First-principles data

[r2SCAN] CsAsSe2 (P21/c): bulk modulus = 12 GPa
[r2SCAN for the defects, against the other code's G0W0 band edges] ZnSr2Ge2O7 melilite: p-type doping limit above G0W0's valence-band top = 2.58 eV, n-type doping limit below G0W0's conduction-band bottom = 0.57 eV
[r2SCAN] tetragonal Pd8Fe (I4/mmm), (3 0 1) surface (remark: on (301), S next to Fe and Pd, H to Pd, at a higher saddle than the lowest, with the bond at 1.64 Å): transition-state energy for splitting H2S in r2SCAN = -0.561 eV
[r2SCAN] orthorhombic Rh3Sr2As3 (Immm): density = 7.33 g/cm³, energy above competing phases = 42 meV/atom, cohesive energy = 4.45 eV/atom, states at Fermi level = 0.42 per eV per atom
[r2SCAN+D4] CdI2-type iridium ditelluride: volume = 24.4 Å³ per atom [observed: IrTe2 (C2): volume 23.77 Å³/atom (100 K, diffraction)]
[DD-RSH-CAM with spin-orbit coupling] orthorhombic GaScSr2O5 (Ima2): computed excess of the least direct gap over the band gap by DD-RSH-CAM = 0.00 eV
[r2SCAN] hexagonal AlHf4C2N (P63mc): density = 11.39 g/cm³, energy above competing phases = 53 meV/atom, cohesive energy = 7.32 eV/atom, states at Fermi level = 0.52 per eV per atom
[the study of doping limits (r2SCAN, against HSE06's band edges)] orthorhombic Ti3O3N2 (Cmcm): n-type doping limit below the conduction-band bottom = 0.77 eV, p-type doping limit above the valence-band top = 2.03 eV
[G₀W₀@r2SCAN (with r2SCAN's spin-orbit coupling added)] tetragonal BeZnTe2 (I-42d): computed least direct gap by G0W0 with spin-orbit coupling = 2.94 eV, computed excess of the least direct gap over the band gap by G0W0 with spin-orbit coupling = 0.06 eV
[r2SCAN] Gd2Ni7 (R-3m): volume = 13.9 Å³ per atom [observed: volume 14.26 Å³/atom (diffraction)]
[r2SCAN+rVV10] orthorhombic silver(I) sulfide (Ag2S) (P212121) (remark: with most of the surface rearranged): elongation of the equilibrium shape = 1.12, flatness of the equilibrium shape = 1, share of the equilibrium shape on its main form of face = 26 %, mean surface energy of the equilibrium shape = 0.638 J/m², formation energy of a 5 nm particle = -0.017 eV per atom, sphericity of the equilibrium shape = 0.96
[r2SCAN+rVV10] monoclinic HfTeO5 (Cc): energy of formation = -2.17 eV per atom
[r2SCAN] monoclinic Pt3Si4 (C2/m), (1 0 -1) surface: surface energy = 1.17 J/m²
[r2SCAN+rVV10] Pr6SiP4 (Cmcm): density = 5.44 g/cm³, energy above competing phases = 4 meV/atom, states at Fermi level = 0.28 per eV per atom
[G0W0 with spin-orbit coupling] alpha-zirconium tungstate: computed band gap = 5.98 eV [observed: band gap 4.0 eV (powder)]
[r2SCAN] KSbO3-type Ir3Bi3O11, (1 0 0) surface (remark: on (100), with the saddle 0.48 eV below the gas): barrier to splitting gaseous H2 in r2SCAN = 0 eV
[r2SCAN] hexagonal Al3Zr5C (P63/mcm): density = 5.41 g/cm³, energy above competing phases = 61 meV/atom, cohesive energy = 5.77 eV/atom, states at Fermi level = 0.67 per eV per atom
[r2SCAN] ScNiRh (Imma): net moment = 0.00 μB per atom
[r2SCAN] orthorhombic GaZnAgTe3 (C2221), (3 1 0) surface: surface energy = 0.29 J/m²
[r2SCAN+rVV10] orthorhombic InAsSe3 (Cmc21): volume = 24.7 Å³ per atom
[HSE06] trigonal CuLuS2 (P3m1): volume = 19.9 Å³ per atom [observed: CuLuS2 (Pnma): volume 20.06 Å³/atom (diffraction)]
[r2SCAN] hexagonal Sn6Fe6Tm (P6/mmm): volume = 17.4 Å³ per atom
[r2SCANh] orthorhombic Ti4CaN6 (Cmcm): volume = 10.5 Å³ per atom
[r2SCAN+rVV10] tetragonal AlLaCaO4 (I4mm): shear modulus = 93 GPa, Young's modulus = 237 GPa
[r2SCAN] tetragonal Sn4Cu9Sr (I4/mcm): shear modulus = 54 GPa, Young's modulus = 138 GPa
[r2SCAN+U] orthorhombic MoUO5 (Pcca): shear modulus = 69 GPa, Young's modulus = 182 GPa
[r2SCAN] orthorhombic RuZr6O (Pmc21): energy of formation = -0.85 eV per atom
[r2SCAN+rVV10] monoclinic LaGeS3 (P21/c), (0 0 1) surface: surface energy = 0.57 J/m²
[HSE06] NiVF6 (R-3): computed band gap = 3.32 eV
[r2SCAN+rVV10] arsenopyrite-type rhodium diantimonide: volume = 22.0 Å³ per atom [observed: volume 21.58 Å³/atom (diffraction)]
[r2SCAN] La2Pt3Ge (Pmm2): bulk modulus = 108 GPa
[r2SCAN] rhombohedral Ti5CO2N2 (R-3m): largest atomic moment = 0.85 μB, magnetisation = 0.00 T, size of the spin polarisation at Fermi level = 0.00 %, lead of parallel spins over the best other order = -46 meV per magnetic atom